PBE0 run on B1 SrO finished: elastic constant C33 = 177 GPa, elastic constant C44 = 57.4 GPa, elastic constant C66 = 57.4 GPa [measured: C44 = 55.6 GPa (298 K)]
r2SCAN0 run on monoclinic ZnWO4 finished: electronic permittivity = 4.28
LDA run on Ba2 In1 Te5 Y1 in Cmc2_1 finished: calculated band gap = 0.6 eV [measured: band gap = 1.36 eV (powder, diffuse reflectance)]
optB86b-vdW run on RhGa3 in P42/mnm finished: formation energy = -0.4 eV per atom [measured: formation enthalpy = -179.6 kJ/mol (powder, high-temperature direct synthesis calorimetry)]
MS2 run on B2 MgAg in Pm-3m finished: formation energy = -0.2 eV per atom [measured: formation enthalpy = -37.6 kJ/mol (B2)]
PBE run on ε-TeI4 finished: formation energy = -0.1 eV per atom [measured: TeI4 (phase not stated): formation enthalpy = -45.18 kJ/mol, or -0.09365 eV/atom (298.15 K, vapour pressure)]
PBEsol run on layered monoclinic GeS2 finished: lattice constant a = 6.738 Å, lattice constant b = 16.217 Å, lattice constant c = 11.837 Å, cell angle β = 90.97 degrees [measured: a = 6.695, b = 16.037, c = 11.423 Å (monoclinic layered, single crystal, 300 K, single-crystal X-ray diffraction, on the paper's own axes)]
DD-r2SCANH with spin-orbit coupling run on In2 O4 Sr1 in Pnma, structure relaxed at the r²SCAN level finished: calculated least direct gap = 4.55 eV [measured: band gap = 3.6 eV (tunnel structure)]
PBEsol run on B2 Bi2 O7 Zn1 in Pba2 finished: static dielectric constant = 20 [measured: static permittivity = 18.3 (orthorhombic, single crystal, 298 K, component eps33, constant stress)]
RPBE run on L12-ordered CoPt3 finished: volume = 15 Å³ per atom [measured: volume = 14.06 Å³/atom (diffraction)]
r2SCAN run on alpha-Li2IrO3 finished: formation energy = -1.5 eV per atom
SCAN run on Ba4Ru3O10 in Cmce finished: formation energy = -2.2 eV per atom